Computed values

compound; space group; system; theory; remark; result; lab value
MnZn12; Im-3; -; SevenNet-l3i5 (machine-learned potential); -; incompressibility 68 GPa; -
CrCoPt2; #123; (001) in-plane biaxial strain of +4.5%, no out-of-plane cell relaxation; HSE12s; doubtful: it relaxed to a cell whose proportions differ from the given one's by over 8%; total magnetic moment per atom 1.66 μ_B/atom; -
AuNi2InSn4; #164; (11-20) in-plane biaxial strain of +1%, no out-of-plane cell relaxation; HSE12; -; calculated band gap 0.00 eV; -
C10H12P2; #2; -; MS-PBEl; doubtful: it includes the strain energy of another functional's geometry; formation energy per atom -0.04 eV atom⁻¹; -
TiNi5Cu2; #139; (001) biaxial strain, ε = +0.8%; EAM (force field); -; "strain energy per atom 0.726 meV atom⁻¹; average in-plane stress (tensile positive) 1.198 GPa"; -
Al2OTeCl2; Pmmn; at 1 GPa; rVV10; -; N(E) within ~0.4 eV of EF 0.147 states/eV per atom; -
Pd2PtAuZn; Cmcm; -; HSE06 hybrid DFT; -; formation energy per atom -0.34 eV atom⁻¹; -
Ba2MgSeO6; Fm-3m; -1.2% biaxial strain in the (001) plane; HSE06 hybrid DFT; -; calculated band gap 2.63 eV; -
VCrB4; #51; at the lattice parameters of VWB4; MACE-MPA-0 (machine-learned potential); -; "modulus of rigidity (Hill average) 169.7 GPa; isotropic Young's modulus in the Voigt–Reuss–Hill (VRH) scheme 394.0 GPa; Poisson's ratio from the Hill-averaged bulk and shear moduli 0.161; vL (polycrystal) 9.291 km s⁻¹; shear sound speed (polycrystalline) 5.905 km s⁻¹; Debye temperature from elastic wave velocities 954.2 K"; -
CuInO2 (copper indium oxide); #5; -; r2SCAN meta-GGA; -; calculated band gap 0.00 eV; -
MgScRhPt; F-43m; -; PET-MAD-S 1.6 (machine-learned potential); -; formation energy per atom -1.02 eV atom⁻¹; -
C6F8O4; P-1; -; HSE06+D3; -; calculated band gap 4.42 eV; -
Hf6PtSn; P3; -; SOGGA11; doubtful: it includes the strain energy of another functional's geometry; formation energy per atom -0.45 eV atom⁻¹; -
Fe3N2; #139; ferromagnetic (100) planes stacked antiferromagnetically; vdW-DF; doubtful: it includes the strain energy of another functional's geometry; E − EFM (reference started ferromagnetic) 9.31 meV per Fe atom; -
CdSnMg2O4; #25; -; MACE-MPA-0 (machine-learned potential); -; formation energy per atom -1.74 eV atom⁻¹; -
SnAsO4F; #12; -; HSE06 hybrid DFT; -; formation energy per atom -1.61 eV atom⁻¹; -
Mo3Al4; #139; -; DFT-LDA; -; N(E) within ~0.2 eV of EF 0.694 states/eV per atom; -
GeZnO2; #99; -; rev-vdW-DF2; -; N(E) within ~0.4 eV of EF 0.116 states/eV per atom; -
Hf3S4Te2; #156; -; rev-vdW-DF2; -; N(E) within ~0.2 eV of EF 0.260 states/eV per atom; -
C4H12I4N2; #2; -; M06-2X; -; calculated minimum vertical band gap 5.109 eV; -
PdTe (palladium monotelluride); #225; -; DFT (PBEsol); -; volume per atom 20.9 A^3/atom; PdTe (P63/mmc): volume 21.17 Å³/atom (diffraction)
TaVNi6; #25; (010) biaxial strain, ε = +1.2%; r2SCAN meta-GGA; -; calculated band gap 0.00 eV; -
Sr2Ag2MnO2Se2; #139; -; r2SCAN meta-GGA; -; total magnetic moment per atom 0.53 μ_B/atom; -
SrAuSn2; #63; -; r2SCAN meta-GGA; -; N(E) within ~0.2 eV of EF 0.313 states/eV per atom; -